Computed values

When CdHgZnSe3 (space group P3m1) is calculated with MACE-MPA-0 (machine-learned potential), the cell volume per atom is 28 Å^3/atom.
We ran DFT-PBE on SnSi$_5$Ge$_6$ (space group P-4m2, no. 115) and found that its reciprocal of the direction-averaged inverse hole effective mass is 0.128 m₀.
When WZ aluminum arsenide is calculated with DFT-PBEsol (remark: doubtful: the k-points may have missed a band edge, or a crossing of bands), the theoretical bandgap energy is 1.7 eV. In experiments on AlAs (zincblende, F-43m), the band gap is 2.15 eV (298 K).
When Cr$_2$WMoN$_4$ (space group Pmm2, no. 25) ((001) plane strained biaxially by +1.5%, remaining dimensions unchanged) is calculated with DFT-PBEsol, the average nearest-neighbor distance ⟨d$_{NN}$⟩ is 2.072 Å, the min. N–1NN distance is 2.054 Å and the longest N–neighbour distance in the first coordination sphere is 2.181 Å.
When La$_2$Au$_4$AgAl (space group R-3m, no. 166) is calculated with MACE-MPA-0 (machine-learned potential) (remark: without LO-TO splitting), the ω$_{max}$(Γ) is 227 cm⁻¹.
When Pt2Ga3 (space group P-3m1) is calculated with DFT-PBE, the lowest zone-center optical phonon frequency (negative if imaginary) is 78.06 cm⁻¹.
When HgTiNSb (space group P3m1) (at 8 GPa) is calculated with DFT-PBE, the unit-cell parameter a is 3.917 Å, the cell length c is 6.246 Å, the ρ$_{calc}$ is 7.689 g/cc, the average nearest-neighbor distance ⟨d$_{NN}$⟩ is 2.132 Å, the min. Sb–1NN distance is 2.660 Å and the longest Sb–neighbour distance in the first coordination sphere is 3.488 Å.
When FeCoP (space group Pnma, no. 62) is calculated with CHGNet 0.3.0 (machine-learned potential), the cell volume per atom is 11 Å^3/atom.
When HfGeSiN$_4$ (space group I2$_1$2$_1$2$_1$, no. 24) is calculated with PET-OMAD-S (machine-learned potential), the lowest zone-center optical phonon frequency (negative if imaginary) is -25.81 cm⁻¹.
We ran PBE+D3(BJ) on BiSbSe$_3$ (space group Cm, no. 8) (remark: doubtful: the gap is so narrow that the bands may be inverted) and found that its m$_e$* is 0.15 m₀.
We ran rSCAN on hexagonal close-packed nickel ((0001) plane strained biaxially by +3%, remaining dimensions unchanged) and found that its magnetic moment per atom is 0.7 μB/atom. Experimentally, unstrained Ni (Fm-3m) has a saturation moment per atom of 0.6 μB (bulk).
We ran DFT-PBEsol on rutile magnesium fluoride (remark: without LO-TO splitting) and found that its ω$_{max}$(Γ) is 507 cm⁻¹. In the lab, it shows a highest zone-centre phonon of 515 cm⁻¹ (polarized Raman scattering at room temperature).